{"formula": "TaMoCN", "sg": "P6̄", "xc": "PBEsol", "density of states within about 0.4 eV of the Fermi level [states/eV per atom]": 0.181}
{"formula": "SnSi₅C₆", "sg": "P3m1", "case": "at 4.5 GPa", "xc": "PET-OMat-S (machine-learned potential)", "remark": "without LO-TO splitting", "highest zone-center phonon [cm⁻¹]": 928}
{"formula": "ordered Sn₀.₆Ge₀.₄", "sg": "R3̄m", "xc": "rev-vdW-DF2", "density of states within about 0.2 eV of the Fermi level [states/eV per atom]": 0.542}
{"formula": "Cu3HgC", "sg": "Pm-3m", "case": "+1.2% biaxial strain in the (001) plane", "xc": "MACE-MPA-0 (machine-learned potential)", "energy relative to the unstrained cell [meV/atom]": 2.192, "mean in-plane stress, positive in tension [GPa]": 2.229}
{"formula": "TaCoAl₂", "sg": "Fmmm", "case": "under uniaxial strain of -0.8% in the [010] direction", "xc": "PBEsol", "lattice constant a [Å]": 5.344, "lattice constant b [Å]": 5.325, "lattice constant c [Å]": 8.040, "density [g/cm³]": 8.531, "mean distance to the nearest neighbour [Å]": 2.663, "shortest distance from Al to its first shell of neighbours [Å]": 2.663}
{"formula": "ordered SnS₀.₅Te₀.₅", "sg": "P4/mmm", "xc": "RPBE", "lowest optical phonon at the zone centre (negative if imaginary) [cm⁻¹]": -125.7}
{"formula": "AuScSe2", "sg": "I41/amd", "xc": "PBE", "formation energy [eV per atom]": -0.89}
{"formula": "WMo₂ReS₈", "sg": "Pmm2", "xc": "rev-vdW-DF2", "volume [Å³ per atom]": 17.8}
{"formula": "wurtzite GaN", "sg": "P63mc", "case": "at 2.5 GPa", "xc": "GFN1-xTB (tight binding)", "remark": "without LO-TO splitting", "highest zone-center phonon [cm⁻¹]": 478, "observed": "GaN (P63mc) at ambient pressure: highest zone-centre phonon = 692 cm⁻¹ (300 K, inelastic x-ray scattering)"}
{"formula": "ordered GaSb₀.₅As₀.₅", "sg": "R3m", "xc": "PBEsol", "density [g/cm³]": 5.442, "mean distance to the nearest neighbour [Å]": 2.516, "lattice constant a [Å]": 4.171, "lattice constant c [Å]": 40.85, "mean distance from the Sb site to its 4 nearest neighbours [Å]": 2.605}
{"formula": "Ru₇Si₄", "sg": "P6̄m2", "case": "cell parameters taken from Ni₇Si₄", "xc": "PBE", "density of states within about 0.4 eV of the Fermi level [states/eV per atom]": 0.853}
{"formula": "Ni₃GeSi₂", "sg": "Pm", "case": "under uniaxial strain of +2% in the [001] direction", "xc": "PBEsol", "density of states within about 0.4 eV of the Fermi level [states/eV per atom]": 0.308}
{"formula": "YPd₃Ge", "sg": "P4mm", "xc": "PET-MAD-S 1.6 (machine-learned potential)", "remark": "without LO-TO splitting", "highest zone-center phonon [cm⁻¹]": 285}
{"formula": "half-Heusler YNiBi", "xc": "r2SCAN+rVV10", "remark": "without LO-TO splitting", "highest zone-center phonon [cm⁻¹]": 185}
{"formula": "PbSi₄C₅", "sg": "I4̄", "xc": "LDA", "theoretical smallest direct gap [eV]": 2.360}
{"formula": "Hf₄ZrS₂Se₈", "sg": "P3̄m1", "case": "at 6 GPa", "xc": "PBE+D3(BJ)", "change in volume [%]": -11.10}
{"formula": "Sr₂CuTeO₆", "sg": "Fm3̄m", "xc": "PBE", "lowest optical phonon at the zone centre (negative if imaginary) [cm⁻¹]": -139.6}
{"formula": "Zr₃CN₂", "sg": "P3̄m1", "case": "+0.75% biaxial strain parallel to (112̄0)", "xc": "PET-OMat-S (machine-learned potential)", "energy relative to the unstrained cell [meV/atom]": 1.945, "mean in-plane stress, positive in tension [GPa]": 3.331}
{"formula": "ordered AlAs₀.₅Sb₀.₅", "sg": "P4̄m2", "case": "under uniaxial strain of +2% in the [110] direction", "xc": "PET-MAD-S 1.6 (machine-learned potential)", "energy relative to the unstrained cell [meV/atom]": 1.999, "uniaxial stress, positive in tension [GPa]": 1.227}
{"formula": "FeCoGa₂", "sg": "Pmc2₁", "xc": "SevenNet-0 (machine-learned potential)", "remark": "without LO-TO splitting", "highest zone-center phonon [cm⁻¹]": 239}
{"formula": "Fe", "sg": "I4/mmm", "case": "under uniaxial strain of -1.6% in the [100] direction", "xc": "LDA", "magnetic moment [μB per atom]": 0.00, "observed": "Fe (bct, I4/mmm): saturation moment per atom = 2.2 μB (40 K, 0.8 nm film on MgO(001), Au capped, polarised neutron reflection)"}
{"formula": "InScS₃", "sg": "P6₃/mmc", "xc": "PBEsol", "formation energy [eV per atom]": -1.12}
{"formula": "Rb₃TaNb₂O₉", "sg": "Cm", "xc": "PBEsol", "formation energy [eV per atom]": -2.61}
{"formula": "LaOF", "sg": "F4̄3m", "xc": "PET-OMAD-S+D3(BJ) (machine-learned potential)", "volume [Å³ per atom]": 15.8, "observed": "LaOF (R-3m): volume = 15.96 Å³/atom (diffraction)"}